BaSrFe4O8 (P-31m): calculated and measured properties

Volume
- calculated, r2SCANh: 14.72 Å³/atom
- calculated, GGA-PBE: 14.9 Å³/atom
- calculated, r2SCAN+U: 14.89 Å³/atom
- calculated, r2SCAN meta-GGA: 14.7 Å³/atom
- experiment: 14.88 Å³/atom (diffraction)
- experiment: 14.62 Å³/atom (diffraction)